Calculated properties

Formula	Space group	System	Method	Remark	Result	expt.
GaAl₃O₆	R3	neutral vacancy on the Ga sublattice, cell size N_atoms = 40	PBEsol+D3	-	computed maximum gap around the Fermi energy 4.213 eV; computed HOMO-LUMO energy gap ΔEHL 0.000 eV	GaAl3O6 (alloy, R-3c): band gap 7.88 eV (film, XPS energy-loss onset)
delafossite CuYO₂	R3̄m	-	GGA-PBE	-	computed smallest direct gap 2.588 eV	-
Cs₃RbH₄	Pm3̄m	-	GGA-PBE	-	electron effective mass m* 0.49 m₀	-
In5As4Sb	I-4m2	Sn substituting for In (site 1 of 3), 10% Sn	GGA-PBEsol	-	unit-cell parameter a 4.387 angstrom; unit cell dimension c 30.85 angstrom; average of the 4 shortest interatomic distances from the doping site 2.673 angstrom; per-atom volume change ΔV/V0 1.454 %	-
Si₅CGe₄	Imm2	-	GGA-PBEsol	-	unit-cell parameter a 3.730 angstrom; b-axis lattice constant 18.84 angstrom; unit cell dimension c 5.270 angstrom; density 3.973 g/cm^3; mean distance to the closest neighbouring atom 2.200 angstrom; mean nearest-neighbour distance of Si 2.128 angstrom	-
4H-silicon carbide	-	N substitutional on C (site 1 of 2), 1 out of 16	GGA-PBEsol	-	unit-cell parameter a 3.078 angstrom; unit cell dimension c 10.04 angstrom; average of the 4 shortest interatomic distances from the doping site 1.915 angstrom; per-atom volume change ΔV/V0 -0.568 %	-
Sn2S3Te	Ima2	Ti substituting for Sn (next to 4 S and 2 Te), 1 in 8	GGA-PBE	-	computed HOMO-LUMO energy gap ΔEHL 0.000 eV	-
tin disulfide	Fd3̄m	-	GGA-PBE	doubtful: it includes the strain energy of another functional's geometry	ΔHf -0.30 eV atom⁻¹	SnS2 (P-3m1): formation enthalpy -167.4 kJ/mol (298 K)
fluorite MgF2	Fm-3m	-	rSCAN	-	computed electronic band gap 7.00 eV	MgF2 (P42/mnm): band gap 12.2 eV
RuPtRh₂Ni₂	C2/m	-	GGA-PBEsol	-	volume 12.8 Å³/atom	-
Au₂CuSn₃	P3̄m1	-	SevenNet-0 (machine-learned potential)	-	elastic stiffness coefficient c44 16.38 GPa; Poisson's ratio from the Hill-averaged bulk and shear moduli 0.422	-
CaPbMo₂O₈	I4̄	-	GGA-PBEsol	-	ΔHf -2.21 eV atom⁻¹	-
LiAgIn2S4	C2	-	GGA-PBEsol	-	unit-cell parameter a 8.125 angstrom; b-axis lattice constant 11.21 angstrom; unit cell dimension c 5.745 angstrom; density 4.242 g/cm^3; mean distance to the closest neighbouring atom 2.445 angstrom; mean Li–neighbor distance (4 nearest neighbors) 2.422 angstrom	-
ZnSnBi₂	R3m	(112̄0) surface plane, 6.9 Å thick	PBE+D3(BJ)	-	WF 4.30 eV	-
Mn2P	P-62m	-	GGA-PBEsol	-	unit-cell parameter a 5.997 angstrom; unit cell dimension c 3.215 angstrom; density 7.008 g/cm^3; mean distance to the closest neighbouring atom 2.292 angstrom; shortest interatomic distance 2.223 angstrom	a = 6.092, c = 3.457 Å (hexagonal), density 6.333 g/cm³ (X-ray)
GaAlAs₂	P3m1	(112̄0) surface plane, 4.0 Å thick	GGA-PBEsol	-	E_vac − E_VBM 5.66 eV	-